Simulation summary

1. monoclinic WMoS2Te2 [Pm], Sb_S (site 4 of 4), Sb doping level: 25%: PBE+D3(BJ) (remark: doubtful) unit-cell parameter c 12.78 Å
2. monoclinic GaBAl2N4 [Pm]: GGA-PBEsol mean interatomic distance between gallium and its 4 nearest neighbouring atoms 1.916 Å, mean interatomic distance between boron and its 4 nearest neighbouring atoms 1.674 Å
3. Hf2GaSb3 [P-4m2], neutral Sb vacancy (8-fold site), 24-atom cell: GGA-PBEsol N(E) within ~0.4 eV of E_F 0.468 states/eV per atom
4. FeNiB2 [Pmn21], (100) surface, 9.2 Å film: PET-MAD-S 1.6 (machine-learned potential) E_surf 3.1 J/m2
5. orthorhombic SnCrO4 [Cmmm]: GGA-PBEsol N(E) within ~0.4 eV of E_F 0.318 states/eV per atom, spin polarisation near the Fermi level 99.99 %, maximum local spin moment 2.044 μB
6. InAs, (110) slab, ca. 9 Å thick, outermost arsenic exchanged for phosphorus: GGA-PBEsol calculated electronic band gap 0.9 eV
7. hcp Al [P63/mmc]: CHGNet 0.3.0 (machine-learned potential) V/N 17 Å³ per atom; vs expt.: Al (Fm-3m): volume = 16.60 Å³/atom (diffraction)
8. rock-salt ScN, (001) surface plane, 20.3 Å thick film: PET-OMat-S (machine-learned potential) E_surf 1.2 J/m2